Crystal & Space group & System & Functional & Remark & Result & measured \\
\hline
Lu$_2$GaAlO$_6$ & Cm, monoclinic & - & LDA & - & calculated E$_g$ 3.12 eV & - \\
Ru3Ir2Co & P-3m1 & -0.75% uniaxial strain along [0001] & PBEsol & - & net magnetic moment μ 0.20 μ_B/atom & - \\
anti-K2NiF4-type Ca$_4$As$_2$O & - & - & r2SCAN & - & cell volume per atom 22.7 Å³ per atom & - \\
AlPS$_4$ (aluminium thiophosphate) & P$\bar{4}$2c, tetragonal & (001) in-plane biaxial strain of +0.8% & PBE+D3(BJ) & - & cell volume per atom 23.4 Å³ per atom & unstrained AlPS4 (P222): volume = 23.99 Å³/atom (diffraction) \\
PbSi$_5$Ge$_6$ & P3m1, trigonal & - & PBE & - & cell volume per atom 23.8 Å³ per atom & - \\
Nb$_2$TiCrN$_4$ & P2/m, monoclinic & - & PET-OMat-S (machine-learned potential) & - & cell volume per atom 10.1 Å³ per atom & - \\
NbWO4 & Cmmm & - & AM05 & doubtful: the average over energy may be far from the value at the Fermi level itself, and can even change the other way & average DOS within approximately ±0.2 eV of the Fermi level 0.479 states/eV per atom & - \\
Mg5Cd2O7 & C2/m & - & PBEsol & - & minimum distance from Mg to its nearest neighbors 2.050 Å; maximum distance from Mg to its first-shell neighbors 2.278 Å & - \\
SnGe3Te4 & Cm & -1% biaxial strain in the (001) plane & PBEsol & doubtful: the gap is so narrow that the bands may be inverted & directional harmonic mean hole mass ⟨1/m$_h$*⟩⁻¹ 0.133 m_0 & - \\
SnSi$_2$Ge$_3$ & Imm2, orthorhombic & - & GFN1-xTB (tight binding) & without LO-TO splitting & highest phonon wavenumber at q = 0 (without LO–TO splitting) 352 cm⁻¹ & - \\
Ti$_2$SiGe & C2/m, monoclinic & (001)-plane biaxial strain: +2%, cell clamped out of plane & PBEsol & - & average DOS within approximately ±0.2 eV of the Fermi level 0.614 states/eV per atom; strain-induced change in total energy 10.17 meV per atom; average in-plane stress (σ$_{xx}$ + σ$_{yy}$)/2 (tensile > 0) 6.065 GPa & - \\
TaNbO$_5$ & Cmcm, orthorhombic & - & PBE+U & - & calculated direct band gap 1.193 eV & - \\
IrCo$_3$Si$_8$ & R$\bar{3}$m, rhombohedral & 4 GPa & LDA & - & cell volume per atom 12.7 Å³ per atom & - \\
GeSiN2O & Cm & - & PBEsol & - & volumetric mass density 3.748 g cm⁻³; avg. NN distance r$_{NN}$ 1.712 Å & - \\
Ti (titanium) & Im$\bar{3}$m, cubic & - & r2SCAN & - & C$_{12}$ 83.58 GPa; C$_{44}$ 6.49 GPa; maximum atom-resolved spin moment 0.831 Bohr magnetons; ν$_H$ 0.443; v$_L$ (polycrystal) 5.165 km s⁻¹; S-wave velocity of the polycrystalline material 1.659 km s⁻¹ & Ti (P63/mmc): longitudinal speed of sound = 6.1 km/s (isotropic), transverse speed of sound = 3182 m/s, or 3.182 km/s (293 K); Ti (α hcp, P63/mmc): Poisson's ratio = 0.32 \\
TiSSe & - & sheet, +2.4% uniaxial strain in its plane, at right angles to a shortest lattice vector, other dimensions held & revPBE & doubtful & average DOS within approximately ±0.2 eV of the Fermi level 0.131 states/eV per atom & - \\
HfZr$_3$O$_8$ & C222, orthorhombic & (100) in-plane biaxial strain of -1.5% & LDA & - & strain-induced change in total energy 3.655 meV per atom; average in-plane stress (σ$_{xx}$ + σ$_{yy}$)/2 (tensile > 0) -2.661 GPa & - \\
PtAl$_4$ & Ccce, orthorhombic & - & PBEsol & - & softest optical mode frequency at q = 0 (negative if unstable) -47.66 cm⁻¹ & - \\
NbSiC2 & R3m & - & MACE-MPA-0 (machine-learned potential) & - & softest optical mode frequency at q = 0 (negative if unstable) 142.3 cm⁻¹ & - \\
HfTi3Si4 & Pm & -1% biaxial strain in the (001) plane & LDA & - & average DOS within approximately ±0.2 eV of the Fermi level 0.305 states/eV per atom & - \\
KNa$_2$SbBr$_6$ & P4/m, tetragonal & - & PBE & - & softest optical mode frequency at q = 0 (negative if unstable) -107.2 cm⁻¹ & - \\
Cd$_2$As$_2$O$_7$ (cadmium diarsenate) & C2/m, monoclinic & at the lattice parameters of Mg$_2$As$_2$O$_7$ & PBE0 & - & calculated E$_g$ 4.52 eV & - \\
TiSiO$_4$ (titanium orthosilicate) & F$\bar{4}$3m, cubic & (001)-plane biaxial strain: +1.5%, cell clamped out of plane & SevenNet-0+D3(BJ) (machine-learned potential) & - & strain-induced change in total energy 7.040 meV per atom; average in-plane stress (σ$_{xx}$ + σ$_{yy}$)/2 (tensile > 0) 3.517 GPa & - \\
RuCoSi$_4$ & R$\bar{3}$m, rhombohedral & - & r2SCAN & - & cell volume per atom 13.7 Å³ per atom & - \\